Computed values

Compound & Symmetry & Case & Theory & Result & measured \\
\hline
ordered GaAs$_{0.4}$Sb$_{0.6}$ & - & (100) slab, about 8 Å thick ({110} on the underlying cubic axes) & DFT-PBEsol & cell length a 5.908 Å; lattice parameter b 21.01 Å; ⟨d$_{NN}$⟩ 2.518 Å; thickness t measured between outermost atomic centres 7.092 Å & - \\
Ge3Si3N8 & R-3m & Al substituting for Si (6-fold site), 1 in 6 & DFT-PBEsol & cell length a 5.676 Å; c-axis length 13.88 Å; doped-site bond distance d$_{avg}$, averaged over the 6 nearest neighbours 1.990 Å; change in average atomic volume 1.147 % & - \\
Te (tellurium) & - & (0001) slab, about 12 Å thick & DFT-PBEsol & cell length a 4.317 Å; lattice parameter b 7.478 Å; ⟨d$_{NN}$⟩ 3.048 Å; thickness t measured between outermost atomic centres 9.525 Å & - \\
Ge$_3$SiSn$_2$ & P3m1 & indium substituting for tin (next to 4 Ge), 1 in 8 & DFT-PBE & cell length a 4.232 Å; c-axis length 10.50 Å; doped-site bond distance d$_{avg}$, averaged over the 4 nearest neighbours 2.623 Å; change in average atomic volume -0.215 % & - \\
NbP (niobium phosphide) & I4$_1$md & - & DFT-PBEsol & cell length a 3.320 Å; c-axis length 11.29 Å; mass density 6.611 g cm⁻³; ⟨d$_{NN}$⟩ 2.519 Å; minimum atomic pair distance r$_{min}$ 2.519 Å & a = 3.334, c = 11.373 Å (single crystal, single-crystal X-ray diffraction), density = 6.5 g/cm³ (tetragonal, 298 K) \\
ordered MgSn$_{0.25}$Ge$_{0.25}$Si$_{0.5}$N$_2$ & P1 & - & DFT (r2SCAN) & cell length a 5.153 Å; lattice parameter b 5.491 Å; c-axis length 6.586 Å & - \\
LaAlO3 & Imma & - & DFT-PBEsol & cell length a 5.339 Å; lattice parameter b 7.538 Å; c-axis length 5.362 Å & - \\
ordered BiOBr$_{0.5}$Cl$_{0.5}$ & Imma & cadmium substituting for bismuth (site 2 of 2), 1 in 8 & PBE+D3(BJ) & cell length a 5.494 Å; lattice parameter b 5.506 Å; c-axis length 15.68 Å; doped-site bond distance d$_{avg}$, averaged over the 4 nearest neighbours 2.397 Å; change in average atomic volume -0.549 % & - \\
ordered Nb$_3$Al$_{0.5}$In$_{0.5}$ & Pm$\bar{3}$ & - & DFT-PBE & cell length a 5.258 Å & - \\
CdLa$_2$O$_6$Sn & P2$_1$/c & - & DFT-PBEsol & cell length a 8.299 Å; lattice parameter b 5.694 Å; c-axis length 5.975 Å; mass density 7.115 g cm⁻³; ⟨d$_{NN}$⟩ 2.145 Å; conventional unit cell angle β 90.18 deg & - \\
Al$_2$CuMg & Cmcm & - & DFT-PBEsol & cell length a 3.955 Å; lattice parameter b 9.220 Å; c-axis length 7.106 Å; mass density 3.635 g cm⁻³; ⟨d$_{NN}$⟩ 2.528 Å; minimum atomic pair distance r$_{min}$ 2.494 Å & a = 4.012, b = 9.265, c = 7.124 Å (diffraction, on the paper's own axes) \\
AgP$_2$S$_6$Sc & P$\bar{3}$1c & - & r2SCAN+D3(BJ) & cell length a 6.152 Å; c-axis length 12.83 Å; mass density 3.216 g cm⁻³; ⟨d$_{NN}$⟩ 2.154 Å; average spacing between adjacent layers 6.414 Å & a = 6.174, c = 12.897 Å (diffraction) \\